Relaxed structures from a DFT study of interstitial Cu in BN (F-43m)

They can include metastable forms and reference structures, such as a clean host or a free molecule. Learned potentials proposed many of the starting structures, and made any amorphous part.

A periodic cell (B64CuN64, charge -1), relaxed in r2SCAN with forces of up to 0.32 eV/Å left:
129
Lattice="-7.2194 0 7.2194 0 7.2194 7.2194 -7.2194 7.2194 0" pbc="T T T"
B -5.426 5.406 0.031
B -3.581 3.582 0.053
B -1.801 3.597 1.841
B -3.599 5.4 1.822
B -5.411 7.212 1.801
B -7.219 9.016 1.806
N -2.708 2.696 2.716
N -4.521 4.508 2.71
N -6.317 6.314 2.705
N -8.122 8.116 2.708
B -1.816 1.803 3.608
B -3.614 3.605 3.608
B -0.013 3.61 3.604
B -8.993 5.412 3.602
B -5.417 5.408 3.607
B -7.222 7.215 3.613
B -3.609 7.214 3.606
B -5.418 9.008 3.607
N -4.521 2.711 4.502
N -6.312 4.509 4.502
N -2.712 4.513 4.508
N -8.118 6.318 4.515
N -4.514 6.314 4.51
N -9.937 8.144 4.49
N -6.32 8.117 4.51
N -8.129 9.926 4.508
B -3.62 1.807 5.404
B -8.972 3.582 5.446
B -5.417 3.605 5.41
B -1.812 3.611 5.411
B -7.202 5.402 5.426
B -3.613 5.413 5.413
B -0.011 5.423 5.414
B -9.036 7.249 5.407
B -5.418 7.216 5.418
B -7.236 9.015 5.414
B -3.596 9.002 5.429
B -5.46 10.764 5.466
B -10.249 5.113 5.968
N -6.306 2.695 6.316
N -8.015 4.458 6.313
N -4.516 4.512 6.312
N -6.316 6.319 6.313
N -2.71 6.317 6.312
N -9.899 6.475 6.335
N -11.751 8.142 6.305
N -8.127 8.138 6.304
N -4.515 8.115 6.317
N -9.934 9.931 6.309
N -6.345 9.904 6.322
N -8.131 11.735 6.314
B -9.146 5.195 7.102
B -5.415 1.802 7.21
B -7.185 3.598 7.224
B -3.614 3.61 7.214
B -5.421 5.417 7.217
B -1.809 5.416 7.218
B -10.835 7.243 7.205
B -7.25 7.205 7.22
B -3.611 7.22 7.221
B -9.033 9.025 7.212
B -5.421 9.014 7.23
B -1.799 9.005 7.226
B -7.233 10.834 7.223
N -8.112 2.693 8.13
N -6.311 4.51 8.119
N -11.727 6.313 8.12
N -8.121 6.326 8.12
N -4.519 6.325 8.112
N -13.533 8.115 8.119
N -9.939 8.136 8.116
N -6.334 8.132 8.103
N -2.705 8.113 8.124
N -11.735 9.926 8.114
N -8.131 9.933 8.112
N -4.522 9.896 8.14
N -9.929 11.734 8.114
N -6.338 11.733 8.135
N -8.125 13.534 8.118
N -9.93 4.455 8.227
B -5.421 3.611 9.014
B -7.263 5.431 8.981
B -3.611 5.425 9.014
B -9.025 7.205 8.995
B -5.434 7.252 8.992
B -10.83 9.016 9.01
B -7.233 9.029 9.015
B -3.621 9.03 9.016
B -9.022 10.833 9.013
B -5.42 10.823 9.024
B -7.222 12.631 9.024
B -9.031 14.434 9.03
N -8.122 4.511 9.93
N -9.929 6.317 9.926
N -6.393 6.353 9.85
N -11.732 8.117 9.921
N -8.142 8.131 9.911
N -4.525 8.172 9.871
N -13.533 9.923 9.928
N -9.923 9.91 9.902
N -6.33 9.934 9.914
N -11.741 11.741 9.879
N -8.111 11.733 9.907
N -9.938 13.536 9.929
B -5.525 5.554 10.714
B -9.028 5.416 10.824
B -7.254 7.251 10.813
B -3.655 7.281 10.794
B -9.018 9.016 10.825
B -5.435 9.042 10.811
B -10.786 10.772 10.792
B -7.221 10.824 10.825
N -11.93 13.815 11.529
N -8.131 6.324 11.724
N -9.926 8.114 11.727
N -6.372 8.172 11.719
N -11.729 9.89 11.736
N -8.105 9.899 11.721
N -9.753 11.642 11.675
N -13.584 11.74 11.719
Cu -11.497 12.194 11.993
B -9.023 7.219 12.633
B -5.448 7.278 12.589
B -7.229 9.03 12.624
N -8.118 8.112 13.537
N -9.914 9.881 13.55
N -13.534 13.535 13.523
N -11.797 11.629 13.714
B -14.434 14.433 14.434

A periodic cell (B64CuN64, charge +2, net moment 1 μB), relaxed in r2SCAN with forces of up to 0.62 eV/Å left:
129
Lattice="-7.2194 0 7.2194 0 7.2194 7.2194 -7.2194 7.2194 0" pbc="T T T"
B -0.018 0.019 0.021
B -3.592 3.593 0.02
B -5.414 5.416 0.096
B -1.794 0.009 1.793
B -3.603 1.816 1.793
B -0.006 1.797 1.792
B -5.411 3.605 1.819
B -1.815 3.605 1.792
B -7.224 5.419 1.82
B -3.604 5.412 1.82
B -5.418 7.226 1.819
N -2.706 2.709 2.701
N -4.511 4.512 2.711
N -6.318 6.32 2.711
N -8.121 8.124 2.701
B -3.536 0.075 3.546
B -0.071 3.54 3.548
B -5.405 1.825 3.603
B -1.806 1.805 3.59
B -7.217 3.614 3.618
B -3.61 3.612 3.609
B -9.006 5.425 3.602
B -5.415 5.415 3.615
B -1.823 5.405 3.602
B -7.219 7.22 3.61
B -3.613 7.218 3.619
B -5.424 9.008 3.602
N -4.506 2.711 4.514
N -6.316 4.514 4.515
N -2.709 4.508 4.514
N -8.12 6.323 4.514
N -4.514 6.317 4.515
N -6.322 8.121 4.514
N -9.889 8.16 4.521
N -8.159 9.889 4.519
B -5.365 0.17 5.441
B -7.224 1.818 5.423
B -3.592 1.837 5.424
B -9.013 3.606 5.423
B -5.414 3.614 5.416
B -1.834 3.594 5.423
B -7.216 5.416 5.416
B -3.614 5.415 5.416
B -0.172 5.365 5.441
B -10.661 5.465 5.441
B -8.994 7.238 5.424
B -5.414 7.217 5.416
B -1.816 7.225 5.423
B -7.237 8.996 5.423
B -3.604 9.013 5.423
B -5.465 10.659 5.441
N -6.316 2.71 6.32
N -8.12 4.514 6.319
N -4.512 4.513 6.319
N -6.317 6.318 6.319
N -2.709 6.317 6.319
N -8.119 8.121 6.336
N -4.513 8.122 6.319
N -9.928 9.931 6.335
N -9.877 6.341 6.361
N -11.709 8.173 6.361
N -6.339 9.875 6.363
N -8.174 11.709 6.364
B -5.419 1.823 7.24
B -7.225 3.605 7.211
B -3.614 3.615 7.226
B -9.007 5.411 7.24
B -5.414 5.416 7.208
B -1.823 5.421 7.241
B -7.215 7.215 7.226
B -3.604 7.227 7.21
B -9.025 9.025 7.24
B -5.41 9.007 7.242
B -10.816 7.233 7.254
B -7.232 10.816 7.254
N -8.125 2.706 8.113
N -9.924 4.51 8.125
N -6.322 4.508 8.111
N -11.724 6.325 8.146
N -8.121 6.316 8.128
N -4.506 6.324 8.111
N -13.54 8.126 8.126
N -9.922 8.127 8.145
N -6.316 8.121 8.129
N -2.704 8.126 8.113
N -11.733 9.929 8.128
N -8.127 9.923 8.144
N -4.508 9.925 8.126
N -9.928 11.734 8.128
N -6.324 11.726 8.145
N -8.125 13.541 8.127
B -5.434 3.579 8.984
B -7.251 5.396 8.983
B -3.577 5.436 8.983
B -9.023 7.218 9.042
B -5.394 7.253 8.983
B -10.832 9.027 9.041
B -7.218 9.024 9.041
B -9.026 10.832 9.042
N -8.138 4.503 9.908
N -9.927 6.316 9.934
N -6.331 6.332 9.872
N -11.734 8.122 9.933
N -8.117 8.118 9.944
N -4.502 8.141 9.908
N -13.548 9.911 9.908
N -9.932 9.932 9.944
N -6.315 9.929 9.933
N -11.717 11.718 9.872
N -8.121 11.735 9.933
N -9.908 13.548 9.907
B -5.412 5.418 10.459
B -7.222 7.223 10.844
B -9.024 9.026 10.844
B -10.826 10.827 10.844
N -8.136 6.307 11.732
N -9.927 8.122 11.737
N -6.306 8.136 11.732
N -11.742 9.913 11.732
N -8.121 9.929 11.738
N -9.914 11.744 11.732
N -13.782 11.485 11.802
N -11.482 13.788 11.8
Cu -12.639 12.634 12.227
N -8.122 8.124 13.534
N -9.926 9.927 13.535
N -11.714 11.711 13.604
N -13.557 13.557 13.605
B -9.024 9.025 14.434

A periodic cell (B64CuN64, charge +3), relaxed in r2SCAN with forces of up to 0.44 eV/Å left:
129
Lattice="-7.2194 0 7.2194 0 7.2194 7.2194 -7.2194 7.2194 0" pbc="T T T"
B -1.796 0.021 1.805
B -3.6 1.802 1.798
B -5.364 3.633 1.869
B -7.198 5.48 1.872
N -2.696 2.702 2.693
N -4.46 4.524 2.735
N -6.291 6.356 2.745
N -8.109 8.118 2.699
B -5.391 1.791 3.611
B -1.793 1.795 3.58
B -7.19 3.604 3.634
B -3.587 3.598 3.597
B -9.016 5.414 3.631
B -5.387 5.42 3.626
B -10.821 7.213 3.606
B -7.208 7.215 3.606
N -4.479 2.699 4.515
N -6.29 4.507 4.513
N -2.696 4.512 4.476
N -8.11 6.309 4.507
N -4.477 6.308 4.51
N -9.906 8.116 4.505
N -6.292 8.075 4.464
N -8.1 9.917 4.479
B -1.787 3.629 5.258
B -7.192 8.951 5.337
B -7.196 1.804 5.416
B -3.621 1.751 5.364
B -9.005 3.604 5.42
B -5.401 3.6 5.411
B -10.819 5.405 5.415
B -7.203 5.404 5.414
B -3.589 5.416 5.404
B -12.612 7.217 5.402
B -9.013 7.188 5.405
B -5.387 7.195 5.399
N -6.179 9.698 6.092
N -6.292 2.702 6.312
N -8.101 4.505 6.312
N -4.489 4.506 6.31
N -9.914 6.303 6.311
N -6.289 6.303 6.309
N -2.697 6.338 6.307
N -11.7 8.122 6.311
N -8.097 8.09 6.304
N -4.461 8.083 6.296
N -9.851 9.955 6.349
N -8.203 11.783 6.253
B -9.005 1.807 7.217
B -10.812 3.603 7.215
B -7.202 3.604 7.215
B -3.684 3.605 7.218
B -9.004 5.399 7.215
B -5.401 5.409 7.22
B -12.587 5.473 7.239
B -1.792 5.559 7.191
B -14.413 7.24 7.217
B -10.805 7.204 7.206
B -7.189 7.186 7.213
B -3.587 7.223 7.214
B -9.005 8.867 7.226
B -5.364 8.95 7.177
B -12.622 9.018 7.212
B -8.841 10.822 7.209
Cu -6.758 10.818 7.233
N -8.102 2.703 8.114
N -9.91 4.505 8.114
N -6.292 4.505 8.115
N -11.683 6.343 8.135
N -8.096 6.305 8.113
N -4.478 6.302 8.118
N -13.51 8.12 8.117
N -9.912 8.089 8.123
N -6.294 8.109 8.107
N -2.697 8.125 8.116
N -11.709 9.918 8.116
N -4.52 9.933 8.102
N -9.852 11.689 8.08
N -8.1 13.555 8.123
N -8.191 9.861 8.177
N -6.178 11.951 8.346
B -9.004 3.603 9.011
B -10.786 5.413 9.026
B -7.196 5.403 9.015
B -12.608 7.235 9.033
B -8.988 7.192 9.028
B -5.392 7.208 9.025
B -14.422 9.023 9.014
B -10.809 9.013 9.027
B -12.621 10.826 9.019
B -3.623 5.454 9.067
B -7.16 8.977 9.057
B -9.006 10.807 9.168
N -8.098 4.506 9.914
N -9.89 6.314 9.923
N -6.291 6.309 9.917
N -11.695 8.119 9.919
N -8.088 8.11 9.926
N -4.495 8.116 9.919
N -13.51 9.92 9.913
N -9.912 9.915 9.946
N -6.295 9.928 9.928
N -11.701 11.725 9.915
N -8.1 11.731 9.948
N -9.907 13.531 9.92
B -8.99 5.417 10.805
B -10.794 7.213 10.825
B -7.184 7.212 10.826
B -12.608 9.008 10.805
B -8.989 9.009 10.844
B -14.411 10.821 10.796
B -10.805 10.827 10.834
B -12.613 12.634 10.82
N -8.088 6.314 11.723
N -9.889 8.112 11.723
N -6.291 8.118 11.729
N -11.684 9.905 11.693
N -8.098 9.921 11.732
N -13.516 11.717 11.719
N -9.915 11.725 11.735
N -11.715 13.527 11.727
B -7.163 5.442 12.593
B -8.991 7.231 12.623
B -10.789 9.011 12.623
B -12.586 10.791 12.563
N -8.098 8.122 13.531
N -9.91 9.92 13.532
N -11.739 11.711 13.543
N -13.515 13.536 13.539

A periodic cell (B64CuN64, charge -1), relaxed in r2SCAN with forces of up to 0.38 eV/Å left:
129
Lattice="-7.2194 0 7.2194 0 7.2194 7.2194 -7.2194 7.2194 0" pbc="T T T"
B -1.803 1.811 0.011
B -3.614 3.614 0.005
B -5.423 5.418 0.007
B -7.223 7.219 0.018
B -3.611 1.812 1.817
B -1.807 3.613 1.814
B -7.209 5.423 1.83
B -3.617 5.417 1.812
B -9.009 7.236 1.831
B -5.423 7.211 1.824
B -7.224 9.023 1.823
N -2.706 2.713 2.716
N -4.519 4.51 2.714
N -6.308 6.312 2.733
N -8.114 8.127 2.724
B -3.629 3.6 3.611
B -9.012 5.423 3.631
B -5.409 5.403 3.634
B -1.818 5.416 3.613
B -10.822 7.218 3.618
B -7.212 7.219 3.629
B -9.017 9.023 3.617
B -5.422 9.03 3.619
B -7.223 10.829 3.616
N -4.528 2.595 4.401
N -6.346 4.482 4.494
N -2.73 4.524 4.531
N -8.107 6.311 4.529
N -4.506 6.359 4.498
N -9.919 8.086 4.489
N -6.316 8.132 4.521
N -8.101 9.936 4.493
B -5.626 3.328 5.225
B -10.833 5.417 5.417
B -7.207 5.404 5.431
B -0.011 5.414 5.422
B -3.537 5.584 5.417
B -9.016 7.211 5.417
B -5.417 7.241 5.422
B -10.806 8.976 5.375
B -7.22 9.029 5.417
B -9.016 10.809 5.402
B -5.421 10.835 5.418
N -9.804 9.784 6.147
B -4.672 3.846 6.171
N -6.443 2.589 6.308
N -8.125 4.509 6.319
N -9.93 6.316 6.318
N -6.338 6.359 6.331
N -2.635 6.408 6.333
N -11.744 8.113 6.313
N -8.105 8.105 6.317
N -4.51 8.138 6.328
N -6.321 9.935 6.321
N -8.126 11.739 6.327
N -4.382 5.054 6.451
B -7.23 3.598 7.21
B -9.029 5.417 7.223
B -10.839 7.224 7.22
B -7.232 7.235 7.219
B -9.027 9.016 7.184
B -5.422 9.034 7.227
B -7.233 10.837 7.225
B -5.421 5.581 7.299
B -3.59 7.262 7.25
B -12.687 8.975 7.252
B -8.984 12.683 7.273
Cu -10.695 10.791 7.357
N -8.124 2.713 8.133
N -9.932 4.514 8.126
N -6.305 4.522 8.105
N -11.739 6.315 8.127
N -8.131 6.32 8.121
N -13.568 8.086 8.139
N -9.944 8.124 8.113
N -6.329 8.135 8.126
N -2.695 8.148 8.144
N -8.135 9.94 8.115
N -4.515 9.933 8.128
N -6.32 11.736 8.129
N -8.081 13.575 8.145
N -4.506 6.408 8.203
N -11.91 9.787 8.249
N -9.746 11.932 8.312
B -7.225 5.416 9.02
B -9.041 7.226 9.018
B -5.417 7.249 9.05
B -10.876 9.015 9.032
B -7.242 9.034 9.012
B -12.656 10.808 9.041
B -5.426 10.829 9.029
B -9.003 10.883 9.057
B -10.787 12.681 9.075
N -8.128 4.518 9.927
N -9.936 6.321 9.926
N -6.327 6.317 9.923
N -8.14 8.124 9.917
N -4.517 8.113 9.919
N -9.943 9.939 9.921
N -6.335 9.918 9.912
N -11.731 11.738 9.93
N -11.741 8.106 9.951
N -13.565 9.936 9.955
N -8.091 11.736 9.966
N -9.913 13.576 9.976
B -5.418 5.414 10.829
B -10.84 7.236 10.827
B -7.237 7.207 10.821
B -9.047 9.035 10.816
B -5.428 8.974 10.778
B -10.834 10.837 10.825
B -7.237 10.831 10.824
N -8.132 6.317 11.729
N -9.931 8.135 11.728
N -6.343 8.094 11.714
N -11.736 9.935 11.736
N -8.147 9.917 11.722
N -13.542 11.738 11.735
N -9.929 11.736 11.737
N -11.738 13.535 11.733
B -9.009 7.248 12.643
B -5.426 7.213 12.633
B -10.832 9.033 12.636
B -7.283 8.971 12.63
B -9.031 10.828 12.633
N -8.141 8.112 13.539
N -9.929 9.932 13.542
N -11.736 11.735 13.541
N -13.544 13.535 13.539

A periodic cell (B64CuN64, charge +2, net moment 1 μB), relaxed in r2SCAN with forces of up to 0.58 eV/Å left:
129
Lattice="-7.2194 0 7.2194 0 7.2194 7.2194 -7.2194 7.2194 0" pbc="T T T"
B -1.789 0.016 1.802
B -3.596 1.807 1.793
B -5.36 3.64 1.849
B -7.176 5.463 1.855
N -2.691 2.701 2.695
N -4.458 4.515 2.733
N -6.296 6.349 2.739
N -8.105 8.117 2.7
B -5.392 1.793 3.605
B -1.788 1.797 3.584
B -7.19 3.602 3.625
B -3.587 3.605 3.593
B -9.009 5.411 3.627
B -5.387 5.418 3.617
B -10.816 7.213 3.607
B -7.196 7.214 3.607
N -4.48 2.699 4.512
N -6.29 4.506 4.51
N -2.702 4.514 4.473
N -8.105 6.309 4.508
N -4.481 6.31 4.506
N -9.903 8.117 4.508
N -6.295 8.079 4.468
N -8.098 9.92 4.486
B -1.796 3.637 5.256
B -7.194 1.801 5.413
B -3.619 1.755 5.367
B -9.003 3.604 5.418
B -5.401 3.6 5.407
B -10.814 5.4 5.418
B -7.2 5.405 5.413
B -3.595 5.42 5.399
B -12.612 7.212 5.406
B -9.007 7.192 5.408
B -5.386 7.202 5.401
B -7.169 8.966 5.357
N -6.155 9.717 6.111
N -8.241 11.807 6.234
N -6.292 2.702 6.311
N -8.098 4.504 6.312
N -4.493 4.508 6.309
N -9.909 6.304 6.311
N -6.29 6.306 6.311
N -2.704 6.344 6.303
N -11.7 8.121 6.309
N -8.098 8.096 6.31
N -4.457 8.082 6.301
N -9.859 9.957 6.348
B -9.003 1.805 7.217
B -10.809 3.603 7.215
B -7.2 3.604 7.216
B -3.684 3.606 7.217
B -9.002 5.401 7.215
B -5.402 5.412 7.219
B -1.799 5.56 7.181
B -14.41 7.232 7.215
B -10.805 7.201 7.215
B -7.188 7.194 7.216
B -3.588 7.226 7.212
B -9.013 8.866 7.244
B -12.621 9.015 7.212
B -5.359 8.97 7.172
B -8.838 10.823 7.21
Cu -6.864 10.821 7.219
B -12.58 5.456 7.251
N -8.098 2.703 8.114
N -9.903 4.505 8.116
N -6.292 4.506 8.116
N -11.678 6.342 8.126
N -8.095 6.305 8.116
N -4.481 6.305 8.118
N -13.51 8.119 8.115
N -9.919 8.084 8.125
N -6.293 8.114 8.107
N -2.692 8.122 8.116
N -11.713 9.919 8.117
N -4.503 9.93 8.107
N -9.862 11.691 8.081
N -8.1 13.55 8.117
N -8.233 9.844 8.197
N -6.162 11.927 8.319
B -9.002 3.603 9.013
B -10.79 5.412 9.025
B -7.195 5.406 9.018
B -12.606 7.225 9.03
B -8.991 7.192 9.03
B -5.393 7.214 9.025
B -14.419 9.021 9.017
B -10.814 9.008 9.03
B -7.164 8.987 9.05
B -12.621 10.826 9.024
B -3.621 5.452 9.065
B -9.016 10.793 9.17
N -8.095 4.506 9.915
N -9.891 6.313 9.923
N -6.29 6.309 9.92
N -11.7 8.116 9.92
N -8.09 8.11 9.926
N -4.491 8.117 9.92
N -13.51 9.92 9.916
N -6.292 9.928 9.923
N -11.701 11.727 9.916
N -8.099 11.727 9.94
N -9.904 13.53 9.92
N -9.921 9.912 9.952
B -8.992 5.418 10.804
B -10.795 7.213 10.825
B -7.187 7.212 10.825
B -12.605 9.008 10.812
B -8.991 9.008 10.845
B -14.409 10.823 10.806
B -10.806 10.821 10.836
B -12.613 12.632 10.828
N -8.091 6.315 11.721
N -9.89 8.113 11.723
N -6.29 8.116 11.727
N -11.677 9.911 11.692
N -8.096 9.92 11.732
N -13.513 11.716 11.725
N -9.91 11.725 11.732
N -11.711 13.529 11.728
B -7.167 5.436 12.601
B -8.992 7.232 12.621
B -10.79 9.013 12.625
B -12.578 10.781 12.582
N -8.096 8.122 13.53
N -9.903 9.92 13.531
N -11.723 11.716 13.539
N -13.513 13.531 13.539

A periodic cell (B64CuN64, charge +1), relaxed in r2SCAN with forces of up to 0.24 eV/Å left:
129
Lattice="-7.2194 0 7.2194 0 7.2194 7.2194 -7.2194 7.2194 0" pbc="T T T"
B -1.813 1.814 0.013
B -0.077 0.078 0.051
B -3.522 3.523 0.076
B -5.241 5.242 0.271
B -3.604 1.792 1.826
B -5.404 3.579 1.845
B -1.791 3.606 1.826
B -7.227 5.429 1.819
B -3.578 5.405 1.844
B -9.03 7.224 1.818
B -5.428 7.228 1.819
B -7.223 9.031 1.817
N -2.704 2.706 2.721
N -4.507 4.508 2.721
N -6.32 6.321 2.712
N -8.125 8.126 2.717
B -3.589 0.029 3.589
B -5.42 1.83 3.595
B -7.224 3.621 3.609
B -3.607 3.608 3.623
B -0.027 3.591 3.589
B -9.013 5.423 3.599
B -5.417 5.418 3.619
B -1.829 5.421 3.595
B -7.223 7.224 3.615
B -3.62 7.225 3.609
B -9.026 9.027 3.62
B -5.422 9.014 3.599
N -4.518 2.714 4.514
N -6.322 4.518 4.513
N -2.713 4.519 4.514
N -8.123 6.321 4.513
N -4.516 6.323 4.513
N -9.926 8.131 4.518
N -6.32 8.124 4.513
N -8.129 9.927 4.517
B -5.507 0.181 5.41
B -7.253 1.841 5.415
B -3.613 1.818 5.415
B -9.014 3.603 5.422
B -5.42 3.618 5.418
B -1.817 3.614 5.415
B -10.693 5.409 5.404
B -7.221 5.419 5.418
B -3.616 5.421 5.418
B -0.18 5.509 5.41
B -9.016 7.232 5.414
B -5.418 7.222 5.418
B -1.84 7.254 5.415
B -7.231 9.017 5.414
B -3.602 9.015 5.422
B -5.407 10.693 5.405
N -6.328 2.717 6.318
N -8.123 4.514 6.321
N -4.518 4.519 6.317
N -9.911 6.322 6.323
N -6.321 6.322 6.318
N -2.716 6.33 6.318
N -11.75 8.143 6.32
N -8.124 8.126 6.317
N -4.513 8.124 6.32
N -9.933 9.934 6.316
N -6.321 9.912 6.323
N -8.142 11.752 6.321
B -5.43 1.824 7.233
B -7.224 3.614 7.227
B -3.617 3.618 7.218
B -9.01 5.41 7.236
B -5.419 5.42 7.221
B -1.823 5.431 7.233
B -10.836 7.221 7.214
B -7.222 7.223 7.22
B -3.613 7.225 7.227
B -9.03 9.031 7.214
B -5.409 9.011 7.236
B -7.22 10.837 7.214
N -8.121 2.711 8.133
N -6.322 4.517 8.122
N -8.125 6.322 8.122
N -4.516 6.323 8.122
N -13.546 8.139 8.139
N -9.938 8.126 8.111
N -6.321 8.126 8.122
N -2.71 8.123 8.133
N -11.738 9.934 8.119
N -8.124 9.939 8.111
N -9.932 11.739 8.119
N -8.138 13.548 8.139
N -9.897 4.501 8.155
N -11.708 6.315 8.163
N -4.5 9.898 8.155
N -6.315 11.709 8.164
B -5.421 3.608 9.016
B -7.229 5.417 9.02
B -3.606 5.423 9.016
B -9.033 7.227 9.016
B -5.416 7.23 9.02
B -10.838 9.029 9.018
B -7.225 9.034 9.017
B -9.028 10.839 9.018
N -8.128 4.515 9.927
N -9.932 6.324 9.926
N -6.329 6.331 9.911
N -11.738 8.124 9.921
N -8.136 8.137 9.909
N -4.515 8.13 9.927
N -13.542 9.923 9.922
N -9.932 9.933 9.916
N -6.323 9.933 9.926
N -11.726 11.728 9.903
N -8.123 11.739 9.921
N -9.922 13.542 9.923
B -5.413 5.415 10.735
B -7.242 7.243 10.806
B -9.035 9.036 10.822
B -10.828 10.829 10.817
N -13.57 11.687 11.644
N -11.686 13.573 11.645
N -8.188 6.351 11.684
N -9.942 8.134 11.723
N -6.349 8.189 11.684
N -11.72 9.905 11.718
N -8.133 9.943 11.723
N -9.905 11.722 11.718
Cu -12.674 12.672 12.932
N -8.175 8.176 13.543
N -9.904 9.906 13.547
N -13.807 13.811 13.456
N -11.569 11.568 13.644

A periodic cell (B64CuN64, charge +1), relaxed in r2SCAN with forces of up to 0.38 eV/Å left:
129
Lattice="-7.2194 0 7.2194 0 7.2194 7.2194 -7.2194 7.2194 0" pbc="T T T"
B -0.007 0.003 0.003
B -1.802 1.801 0.004
B -1.795 3.589 1.821
B -3.606 5.362 1.849
B -5.428 7.217 1.819
N -2.701 2.718 2.693
N -4.524 4.501 2.713
N -6.319 6.312 2.701
N -8.095 8.13 2.677
B -1.757 1.865 3.542
B -3.612 3.622 3.595
B -5.421 5.413 3.612
B -1.798 5.404 3.618
B -7.187 7.225 3.573
B -3.61 7.213 3.615
N -9.83 8.188 4.334
N -4.544 2.757 4.471
N -6.333 4.518 4.506
N -2.71 4.508 4.509
N -8.092 6.308 4.484
N -4.516 6.313 4.51
N -6.309 8.123 4.503
N -8.103 9.944 4.5
B -8.789 7.357 5.233
B -3.72 1.995 5.432
B -9.018 3.595 5.425
B -5.448 3.637 5.414
B -1.8 3.619 5.406
B -7.213 5.405 5.424
B -3.612 5.415 5.414
B -0.004 5.411 5.412
B -5.411 7.217 5.414
B -1.808 7.215 5.416
B -3.611 9.017 5.417
B -7.19 9.05 5.403
B -5.426 10.809 5.418
Cu -10.571 7.333 5.674
N -6.349 2.736 6.318
N -8.102 4.489 6.326
N -4.52 4.515 6.314
N -6.317 6.311 6.314
N -2.71 6.313 6.315
N -8.094 8.134 6.297
N -4.514 8.116 6.316
N -11.926 8.295 6.252
N -9.944 9.945 6.314
N -6.319 9.921 6.316
N -8.125 11.728 6.312
N -9.953 6.029 6.554
B -5.462 1.846 7.245
B -7.217 3.607 7.224
B -3.623 3.623 7.234
B -5.415 5.411 7.224
B -1.807 5.413 7.215
B -7.21 7.2 7.222
B -3.611 7.215 7.218
B -9.037 9.013 7.208
B -5.42 9.013 7.219
B -7.231 10.821 7.216
B -3.61 10.796 7.245
B -5.433 12.616 7.225
B -8.956 5.317 7.295
B -10.717 7.005 7.486
N -8.114 2.701 8.123
N -6.311 4.509 8.127
N -8.098 6.297 8.141
N -4.514 6.314 8.119
N -13.539 8.122 8.125
N -6.327 8.113 8.116
N -2.708 8.119 8.119
N -11.734 9.928 8.13
N -8.14 9.913 8.11
N -4.521 9.912 8.124
N -9.931 11.73 8.117
N -6.333 11.722 8.119
N -8.123 13.533 8.115
N -9.913 4.45 8.177
N -11.768 6.277 8.179
N -9.914 8.088 8.15
B -7.202 5.406 9.04
B -3.613 5.405 9.014
B -5.424 7.213 9.016
B -1.794 7.221 9.007
B -14.426 9.024 9.014
B -10.837 9.016 9.033
B -7.231 9.016 9.018
B -3.609 9.027 9.016
B -12.628 10.831 9.032
B -9.036 10.821 9.02
B -5.426 10.82 9.021
B -7.229 12.629 9.02
B -8.998 7.196 9.056
N -8.111 4.506 9.933
N -9.924 6.298 9.937
N -6.315 6.314 9.928
N -11.733 8.115 9.926
N -8.126 8.114 9.924
N -4.522 8.126 9.907
N -13.527 9.927 9.924
N -9.933 9.919 9.923
N -6.333 9.925 9.915
N -11.728 11.73 9.929
N -8.134 11.727 9.922
N -9.922 13.525 9.901
B -3.6 7.222 10.722
B -5.419 5.406 10.824
B -7.234 7.217 10.82
B -12.627 9.025 10.827
B -9.032 9.018 10.828
B -5.438 9.029 10.811
B -14.421 10.838 10.829
B -10.832 10.819 10.828
B -7.235 10.826 10.826
B -9.032 12.628 10.822
N -8.124 6.313 11.731
N -9.929 8.117 11.73
N -6.361 8.134 11.699
N -11.73 9.92 11.731
N -8.135 9.925 11.727
N -13.53 11.731 11.733
N -9.924 11.716 11.74
N -11.757 13.526 11.708
B -5.522 7.262 12.617
B -7.242 9.036 12.633
B -10.833 12.487 12.698
N -8.126 8.121 13.535
N -9.927 9.918 13.541
N -13.546 13.539 13.537
N -11.767 11.678 13.554
